Simulation summary

Crystal & Symmetry & Case & Method & Result & measured \\
\hline
orthorhombic-II hafnia & - & - & PBE & mass density 11.46 g/cm^3; decomposition energy (negative if stable) 141 meV/atom; cohesive energy 7.54 eV/atom & HfO2 (phase not stated): density 10.108 g/cm³ (X-ray diffraction), cohesive energy 7.815 eV per atom (heats of formation) \\
monoclinic copper(II) fluoride & - & - & r2SCAN+D4 & average volume per atom 11.4 Å³ per atom & volume 11.45 Å³/atom (diffraction) \\
Ruddlesden-Popper K3Mn2F7 & - & transition: Néel & r2SCAN+U fit to orders, Monte Carlo & Néel temperature T_N from a fit to the energies of magnetic orderings 56 K & Néel temperature 58 K \\
copper chromium chloride (CuCrCl4) & P1, No. 1 & - & r²SCAN & maximum on-site magnetic moment 2.68 μ_B; μ_0M 0.24 T; min(E_non-FM) − E_FM 3.2 meV per magnetic atom & - \\
BeCN2 & I-4m2, No. 119 & - & r2SCAN+rVV10 & formation energy per atom -0.57 eV/atom & - \\
thallium lead bromide (Tl2PbBr6) & P21/c, No. 14 & spin polarisation off & HSEsol & calculated smallest direct band-gap energy E_g,dir 1.37 eV; mass density 6.11 g/cm^3 & - \\
P4OS3 & R3m, No. 160 & - & r2SCAN+D4 & calculated band gap 2.19 eV & - \\
RbY(SeO3)Cl2 & P-1, No. 2 & - & r²SCAN & formation energy per atom -2.23 eV/atom & - \\
CdTi(BO3)2 & P63/m, No. 176 & - & r²SCAN & net magnetization 0.00 μB/atom & - \\
thallium tin sulfide (Tl2SnS3) & C2/m, No. 12 & - & r2SCAN+rVV10 & formation energy per atom -0.49 eV/atom & - \\
RbScSe2 & P63/mmc & - & HSE06 & calculated band gap 2.33 eV & - \\
vaterite lutetium borate & C2/c, No. 15 & - & r²SCAN & calculated band gap 6.12 eV & - \\
Rb3Ca2Br6F & I4/mmm & - & r2SCAN+rVV10 & shear modulus 9 GPa; Young's modulus E 24 GPa & - \\
LuFe2P2 & I4/mmm & - & r²SCAN & incompressibility 181 GPa & - \\
lithium thiogermanate & I-4, No. 82 & - & r²SCAN & calculated smallest direct band-gap energy E_g,dir 3.33 eV & Li4GeS4 (orthorhombic, Pnma): band gap 4.13 eV \\
CdPO3F & R-3 & - & r2SCAN+rVV10 & incompressibility 36 GPa & - \\